Within SevenNet-0+D3(BJ) (machine-learned potential), InAlPAs (P3m1) (+0.5% equibiaxial strain in (0001)) (remark: without LO-TO splitting) is found to have a highest zone-center phonon of 398 cm⁻¹.
Within LDA, MgCdZn₂Se₄ (Cm) is found to have a theoretical band gap of 1.08 eV.
Within PBE, Mo₂Ru₃Co (Cm) is found to have a formation energy of 0.06 eV per atom.
Mg₃SbBi (P3m1) (+1.6% equibiaxial strain in (0001)) was studied in r2SCAN, where its energy relative to the unstrained cell equals 4.302 meV/atom and its mean in-plane stress, positive in tension equals 1.544 GPa.
Within r2SCAN+D3(BJ), In₆P₅As (C222) (-1.2% equibiaxial strain in (001)) is found to have a theoretical smallest direct gap of 0.887 eV.
TaCrCN (Pmm2) was studied in SevenNet-0 (machine-learned potential), where its lowest optical phonon at the zone centre (negative if imaginary) equals 52.80 cm⁻¹.
Within PET-MAD-S 1.6 (machine-learned potential), beta-quartz SiO₂ (+1.6% (0001) biaxial strain, out-of-plane dimension fixed) is found to have an energy relative to the unstrained cell of 6.053 meV/atom and a mean in-plane stress, positive in tension of 4.354 GPa.
When TiNiSi (Pnma) at ambient pressure is measured, the volume is 13.19 Å³/atom (diffraction). E-phase TiNiSi (at a pressure of 3 GPa) was studied in PBE, where its volume equals 13.0 Å³ per atom.
An atomically thin sheet of NiSe was studied in PBE, where its density of states within about 0.2 eV of the Fermi level equals 1.270 states/eV per atom.
Within RPBE, Ag3IBr2 (P-3m1) is found to have a lowest optical phonon at the zone centre (negative if imaginary) of 14.05 cm⁻¹.
An atomically thin sheet of InCl₃ was studied in r2SCANh, where its theoretical smallest direct gap equals 5.193 eV.
GeSi3O8 (Cmmm) (+3% biaxial strain in the (010) plane) was studied in PET-MAD-S 1.6 (machine-learned potential), where its energy relative to the unstrained cell equals 34.34 meV/atom and its mean in-plane stress, positive in tension equals 21.12 GPa.
Ta₅W₅N₁₂ (P321) (strained +3% in shear between [11-20] and [1-100]) was studied in PBEsol, where its density of states within about 0.4 eV of the Fermi level equals 0.331 states/eV per atom, its energy relative to the unstrained cell equals 2.386 meV/atom and its shear stress equals 3.488 GPa.
Within PBEsol, VCr₃B₃C (Amm2) (+0.8% equibiaxial strain in (001)) is found to have a density of states within about 0.2 eV of the Fermi level of 0.667 states/eV per atom, an energy relative to the unstrained cell of 1.840 meV/atom and a mean in-plane stress, positive in tension of 5.051 GPa.
Within LDA, CaReH₉ (P6₃/mmc) is found to have a hole mass (harmonic mean over directions) of 0.463 m_e.
Within MS2, cubic Laves phase MgZn₂ is found to have a density of states within about 0.2 eV of the Fermi level of 0.232 states/eV per atom.
Within HSE06@PBE, Mg₄CdHgAs₄ (Pm) is found to have a theoretical band gap of 0.65 eV.
LuNiF₆ (P4₂/mcm) was studied in PBE+U, where its formation energy equals -3.12 eV per atom.
Within MACE-MPA-0+D3(BJ) (machine-learned potential), In₄Ga₂P₃Sb₃ (Cm) (-1.6% equibiaxial strain in (001)) is found to have a volume of 27.3 Å³ per atom.
Within PBEsol, rhombohedral graphite (C) (R-3m) (started as R-3m (form 2)) (remark: doubtful: it includes the strain energy of another functional's geometry) is found to have an energy relative to the R-3m (form 1) structure of -1.86 meV/atom.
Within PBEsol, Fe₂Pt₃Co₃ (P4mm) is found to have a magnetic moment of 1.43 μB per atom.
Within PBE+D3(BJ), Li₂Ga₂Se₃Te (P3m1) (same cell size and shape as In₂Ga₂Se₃Te) is found to have a mean distance to the nearest neighbour of 2.529 Å and a mean distance from the Li site to its 4 nearest neighbours of 2.567 Å.
Within PBE, MgZnSSe (P3m1) is found to have a theoretical band gap of 2.05 eV.
WAl₃N₄ (P2/m) was studied in PBE, where its volume equals 9.2 Å³ per atom.
K₂TeO₃ (P-3) (-3% equibiaxial strain in (0001)) was studied in PBEsol, where its strain normal to the (0001) plane equals 1.907 %.
Cd₂HgSSe₂ (I-4m2) was studied in SevenNet-l3i5 (machine-learned potential), where its bulk modulus equals 47 GPa.
Ru₂PtNi (P3m1) (-1% equibiaxial strain in (0001)) was studied in PBEsol, where its mean Fermi velocity equals 3.195 10⁵ m/s, its energy relative to the unstrained cell equals 4.644 meV/atom and its mean in-plane stress, positive in tension equals -5.711 GPa.
Within LDA, A7 Sb (-2% equibiaxial strain in (0001)) (remark: doubtful) is found to have a density of states within about 0.2 eV of the Fermi level of 0.146 states/eV per atom.
BiNbSi₂ (P6₃mc) was studied in PBE+D3(BJ), where its density of states within about 0.2 eV of the Fermi level equals 0.562 states/eV per atom.
Within PBE, Cu₂Mn₂AsSb (P2₁/m) (-3% [100] uniaxial strain) is found to have a theoretical band gap of 0.00 eV.
Within PBEsol, PtIr2Al6 (Pmmm) is found to have a lattice constant a of 2.805 Å, a lattice constant b of 4.265 Å, a lattice constant c of 12.82 Å, a density of 8.024 g/cm³, a mean distance to the nearest neighbour of 2.545 Å and a shortest distance from Pt to its first shell of neighbours of 2.553 Å.
Within SevenNet-l3i5 (machine-learned potential), FeCoMn₂B₄ (Pm) is found to have a lowest optical phonon at the zone centre (negative if imaginary) of 163.8 cm⁻¹.